DFT results

Crystal	Space group	Case	Theory	Remark	Result	experiment
tetragonal La1 Si4 Sr1(100) surface	I-4m2	6.6 Å film	DFT-PBEsol	-	surface energy 1.1 J/m2	-
monoclinic As1 Se5 Y6	C2/m	neutral oxygen at an interstitial site (O_i), 36-atom cell, from the pure elements	optB88-vdW	doubtful: it includes the strain energy of another functional's geometry	formation energy -4.6 eV	-
monoclinic S6 Sc5 Y1(010) surface	C2/m	16.5 Å film	DFT-r2SCAN	-	surface energy 1.1 J/m2	-
rhombohedral Co3 Fe1 Ni3(11-20) surface	R3m	3.7 Å film	optPBE-vdW	-	work function 4.7 eV	-
orthorhombic Au1 Cu5 Pt6(010) surface	Immm	10.9 Å film	GAM	-	work function 5.1 eV	-
La2Ni	C2/m	neutral O interstitial, 30-atom cell, La-rich	DFT-r2SCAN	doubtful: it includes the strain energy of another functional's geometry	formation energy -3.8 eV	-
Zr5AlSb3	P63/mcm	neutral Zr-on-Al antisite, 36-atom cell	r2SCAN-L	-	density of states within about 0.4 eV of the Fermi level 0.558 states/eV per atom	-
tetragonal As1 Ba1 Bi1 Cu1(100) surface	P4/nmm	6.5 Å film	DFT-HSE06	doubtful	density of states within about 0.2 eV of the Fermi level 0.530 states/eV per atom	-
ordered HfS1.5Se0.5	-	substitutional tellurium on the selenium site (TeSe) in a sheet, 1 in 6	DFT-r2SCAN	-	electron affinity 5.1 eV	-
monoclinic ordered MoSe1.5Te0.5	C2/m	nanosheet, 1 layer	r2SCAN+D3(BJ)	-	calculated band gap 1.4 eV	MoSe1.5Te0.5 (alloy, P63/mmc): optical gap 1.42 eV (1 layer, photoluminescence peak)
LiNbO3-type ZnTiO3	R3c	Pd substituting for Ti, 1 in 8	DFT-HSE06	-	substitution energy 9.1 eV	-
Cd3AsCl2Br	Pm	neutral Br vacancy, 28-atom cell, from the pure elements	DFT-r2SCAN	-	formation energy 3.6 eV	-
rhombohedral Cl2 Mg2 Te1	R-3m	-	rVV10	-	formation energy -1.5 eV/atom	-
Nb1 Ni2	-	film, in (001) orientation,, about 11 Å thick (on the ordered crystal's own axes), with Ti for the outermost Nb	DFT-PBEsol	-	mean distance to the nearest neighbour 2.461 Å; height between the outermost atoms 8.758 Å; distance from a replaced site to the nearest atom of the rest of the film 2.512 Å	-
trigonal Bi1 H1 Sr1 Zn1(11-20) surface	P3m1	6.7 Å film	HSE12	-	calculated smallest direct gap 2.052 eV	-
In3GaAl4As8	Pm	-	DFT-r2SCAN	-	hole mass (harmonic mean over directions) 0.181 m_e	-